Computed values

[evGW0 from PBE] Ba₂GaTaO₆ (No. 225): least direct gap by evGW0 = 6.08 eV
[evGW0 from r²SCAN] boron phosphate (No. 169): least direct gap by evGW0 = 11.02 eV
[evGW0 from PBE] moganite (SiO2) (C2/c): least direct gap by evGW0 = 10.04 eV [experimental value: SiO2 (P42/mnm): optical gap = 8.75 eV (single crystal, 290 K, optical absorption threshold)]
[evGW0 from r²SCAN] Ca₃SiH₂ (No. 62): least direct gap by evGW0 = 1.32 eV
[evGW0 from r²SCAN] alpha-GaPO4 (P3121): least direct gap by evGW0 = 8.85 eV [experimental value: band gap = 7.1 eV]
[evGW0 from r²SCAN] LiCaN (Pnma): least direct gap by evGW0 = 2.73 eV
[evGW0 from PBE] IrTeBr (No. 186): least direct gap by evGW0 = 2.09 eV